Computed values

- Cu2CdTiS4 in No. 121, (100) face, 10.9 Å film: DFT (r2SCAN) calculated VBM–CBM gap 0.88 eV
- 1T'-MoTe2, two-dimensional crystal, 2 layers: DFT (LDA) vacuum work function 4.69 eV [observed: MoTe2 (1T' (monoclinic), P21/m): work function 4.5 eV (film, UPS)]
- MoN in No. 156, O_N, 1 in 18: DFT (PBE) substitution energy -0.46 eV
- CoAuAs2S2 in P21: DFT (PBE) lowest zone-center optical phonon frequency (negative if imaginary) 73.26 cm^-1
- TaNbWC3 in No. 107: DFT (LDA) unit cell dimension a 3.097 Å, cell length c 13.11 Å, ρ 13.04 g/cm^3, average nearest-neighbour interatomic distance 2.167 Å, separation of the closest pair of atoms 2.144 Å
- PdSi in Pmmn, (001) surface, 20.0 Å film: vdW-DF (remark: doubtful: it includes the strain energy of another functional's geometry) specific surface energy 0.88 J m-2
- rutile-type RuO2: DFT (PBEsol) unit cell dimension a 4.466 Å, cell length c 3.094 Å, ρ 7.160 g/cm^3, average nearest-neighbour interatomic distance 1.933 Å, separation of the closest pair of atoms 1.933 Å [observed: a = 4.51, c = 3.11 Å (tetragonal), density 6.97 g/cm³ (rutile)]
- bcc Fe: DFT (PBEsol) near-Fermi-level density of states (DOS, window half-width ≈ 0.4 eV) 0.937 states/eV per atom, spin polarization P close to the Fermi level 35.02 %, largest local spin magnetic moment μ_spin 2.102 Bohr magnetons [observed: ordered moment 2.2 μB (for Fe, polarized neutron diffraction)]
- MgIn2, slab cut parallel to the (010) plane, about 9 Å thick ({001} on the underlying tetragonal axes): DFT (PBEsol) unit cell dimension a 3.357 Å, b 10.30 Å, average nearest-neighbour interatomic distance 3.170 Å, distance between the outermost atomic planes 6.575 Å
- ordered Sn0.5Ge0.5Se2 in No. 10, As_Se (next to 2 Ge and 1 Sn), 1 in 16: r2SCAN+D3(BJ) substitution energy 1.56 eV
- Ta2ZnSi in No. 47: AM05 calculated VBM–CBM gap 0.00 eV
- CuAl2-type CrSb2, (101) face, 6.5 Å film: MACE-MPA-0 (machine-learned potential) specific surface energy 0.48 J m-2
- ordered Zr0.5Ti0.5Si in No. 26, neutral V_Zr, 32-atom cell, from the pure elements: DFT (PBEsol) formation enthalpy 3.80 eV
- Ni2GeSi in P21/m, (010) surface, 6.7 Å film: DFT (LDA) vacuum work function 4.70 eV
- orthorhombic ZnGeN2 in No. 33, (100) face, 5.5 Å film: PBE+D3(BJ) EA 4.18 eV
- cubic GaSb, (110) face, 12.8 Å film: PBE0@PBE E_vac − E_VBM 5.07 eV [observed: ionisation energy 4.91 eV ((110) face)]